Calculated properties

Q: What does r2SCAN, harmonic give for V₂MnB₂ [P4/mbm]?
A: The top of the phonon spectrum by r2SCAN is 757 cm⁻¹, the lowest phonon among the waves that double the cell (negative if imaginary) by r2SCAN is 157 cm⁻¹, the ratio of the lowest phonon gap's upper edge to its lower (1 if there is no gap) by r2SCAN is 1.51 and the harmonic heat capacity per volume at 298 K by r2SCAN is 3.205 MJ/(m³·K).

Q: What does AMSET without the carriers' screening of phonons (r2SCAN's bands fitted to HSE06's, with spin-orbit coupling) give for Li₂SrSiTe₄ [I4̄2m]?
A: The share of polar phonons in the pure crystal's scattering of holes at 600 K is 99 %, the ratio of the best axis's peak power factor with holes at 600 K by AMSET to the worst axis's at that doping is 1.9, the peak power factor with holes at 600 K by AMSET along the best axis is 3.9 μW/(cm K²), the conductivity with 10¹⁹ holes per cm³ at 600 K by AMSET is 22 S/cm and the mobility with 10¹⁹ holes per cm³ at 600 K by AMSET is 14 cm²/(V s).

Q: What does Boltzmann transport in two models of scattering (r2SCAN's bands fitted to HSE06's, with spin-orbit coupling) give for Bi₃InSe₆ [R3m] (temperature: 900, bands: hse06, doping: 19)?
A: The two-signed Seebeck coefficient at 900 K is 0.0 μV/K.

Q: What does DFT (r2SCAN) give for Ag₂MgSnS₄ [P4̄2m]?
A: The density is 4.24 g/cm³, the energy above competing phases is 22 meV/atom and the cohesive energy is 3.47 eV/atom.

Task: estimate the PBEsol with the coupling to phonons result for MoPt2 [Immm].
Answer: Sommerfeld coefficient γ 6.36 mJ/(mol K²)

Task: estimate the r2SCAN+rVV10 result for CaIrSn [Pnma].
Answer: bulk modulus 102 GPa

Task: estimate the r2SCANh result for rock salt YN.
Answer: theoretical least direct gap 1.56 eV, theoretical band gap with spin-orbit coupling 1.12 eV, density 5.84 g/cm³ and energy above competing phases -343 meV/atom
In experiments on it, the smallest direct gap is 1.45 eV (powder, optical absorption edge), the band gap is 1.5 eV and the density is 5.9 g/cm³ (cubic, theoretical density).

Q: What does r2SCAN+U give for Sc₂VO₄ [C2/m]?
A: The energy of formation is -3.37 eV/atom.

Q: What does DFT (r2SCAN) give for Y3Te2 [R-3m]?
A: The root-mean-square Fermi velocity is 2.80 10⁵ m/s, the plasma frequency along a is 1.98 eV, the plasma frequency along b is 1.98 eV and the plasma frequency along c is 1.77 eV.

Task: estimate the r2SCAN with the gap of HSE06, with independent particles result for anatase (TiO₂).
Answer: highest principal long-wave refractive index 2.31 and energy of the single oscillator that stands for its dispersion 6.9 eV

Q: What does phonons alone in r2SCAN, at 300 K give for Nb₃Se₄ [P6₃/m]?
A: The mean free path of electrons at 300 K in r2SCAN, with any correction for spin-orbit coupling is 1.3 nm and the phonon-limited resistivity at 300 K in r2SCAN, with any correction for spin-orbit coupling is 393.27 μΩ cm.

Task: estimate the Meep, on r2SCAN result for TiTaN [P3m1].
Answer: wire-grid extinction ratio at 248 nm 31.6 dB and wire-grid transmittance at 248 nm 45 %